Computed values

[r²SCAN+D4] Al2 Cl2 S1 Se1 (Pm, No. 6) (remark: doubtful): hole effective mass (harmonic mean over directions) = 0.907 m_e
[r2SCAN] K1 Sb1 (P2_1/c, No. 14): hole effective mass (harmonic mean over directions) = 1.480 m_e
[LDA] KLiZn3O4 (Cm), +1% biaxial strain in the (001) plane: hole effective mass (harmonic mean over directions) = 1.081 m_e
[vdW-DF3-opt2] B2 N3 Sc1 (P6_3/m, No. 176): hole effective mass (harmonic mean over directions) = 1.098 m_e
[rVV10] C16H48Ge4In2P2 (P-1, No. 2) (remark: doubtful): hole effective mass (harmonic mean over directions) = 5.707 m_e
[vdW-DF-C09] InSe, sheet, -0.8% uniaxial strain along a shortest lattice vector (remark: doubtful): hole effective mass (harmonic mean over directions) = 3.986 m_e
[r²SCAN+D3(BJ)] C22H24S2 (P-1, No. 2), under an applied pressure of 3 GPa (remark: doubtful): hole effective mass (harmonic mean over directions) = 1.727 m_e
[GAM] C16H10ZnN4O2 (P-1, No. 2), [100] axis strained by +2.4%, remaining dimensions unchanged (remark: doubtful): hole effective mass (harmonic mean over directions) = 3.440 m_e
[GLLB-SC] In5AlP5Sb (Pmm2), +2% uniaxial strain along [100] (remark: doubtful): hole effective mass (harmonic mean over directions) = 0.183 m_e
[r2SCAN] wurtzite CdSe, applied [11-20]–[0001] shear of +4.5%: hole effective mass (harmonic mean over directions) = 0.278 m_e, strain energy per atom = 2.345 meV/atom, stress in shear = 0.578 GPa; vs measured: unstrained CdSe (P63mc): hole mass 0.6 m_e (density-of-states)
[r2SCAN] Au2ScInS4 (P2221): hole effective mass (harmonic mean over directions) = 0.681 m_e
[HSE06+D3(BJ)] C4H20B4Cl2N2O6 (P-1, No. 2), under an applied pressure of 3 GPa (remark: doubtful): hole effective mass (harmonic mean over directions) = 4.671 m_e
[r²SCAN+D3(BJ)] S (Pnnm), +1.5% biaxial strain in the (001) plane: hole effective mass (harmonic mean over directions) = 1.196 m_e, strain energy per atom = 0.622 meV/atom, average in-plane normal stress (+ tensile, − compressive) = 0.364 GPa
[PBEsol] O4 Sn1 Sr2 (P4_2/ncm, No. 138), biaxially strained by +2.4% in the (001) plane: hole effective mass (harmonic mean over directions) = 6.960 m_e, strain energy per atom = 8.461 meV/atom, average in-plane normal stress (+ tensile, − compressive) = 3.865 GPa
[r²SCAN+D3(BJ)] Ge2H2Cl4 (P21/c) (remark: doubtful): hole effective mass (harmonic mean over directions) = 2.580 m_e
[r2SCAN] vacancy-ordered double perovskite Rb2SeBr6, +1.2% [111] uniaxial strain (remark: doubtful): hole effective mass (harmonic mean over directions) = 1.139 m_e
[TASK] Hf2 S5 Se1 Sn1 (P3m1, No. 156): hole effective mass (harmonic mean over directions) = 0.367 m_e
[SCAN] As1 Au3 H3 La3 P2 (R3, No. 146): hole effective mass (harmonic mean over directions) = 0.176 m_e
[r2SCAN] Bi2O2Se (Immm), on the lattice of Bi2O2S (remark: doubtful: a control may not isolate what it is meant to, or may not be quite as described): hole effective mass (harmonic mean over directions) = 0.731 m_e, median photon energy hν for optical transitions = 4.253 eV; vs measured: unstrained Bi2O2Se (I4/mmm): hole mass 2.41 m_e (single crystal, longitudinal, ARPES)
[PBEsol] Pb7 S2 Se1 Te4 (R3m, No. 160): hole effective mass (harmonic mean over directions) = 0.129 m_e
[LDA] double perovskite Ba2YSbO6 (Fm-3m, No. 225) (remark: doubtful): hole effective mass (harmonic mean over directions) = 1.293 m_e
[r²SCAN+D3(BJ)] C3H12BN (R3m), at 3 GPa (remark: doubtful): hole effective mass (harmonic mean over directions) = 2.482 m_e
[PBEsol+D3] Mg1 N2 Sn1 (Cm, No. 8) (remark: doubtful): hole effective mass (harmonic mean over directions) = 1.423 m_e
[HISS] C6H10Cl4N4Pt (P-1) (remark: doubtful): hole effective mass (harmonic mean over directions) = 4.721 m_e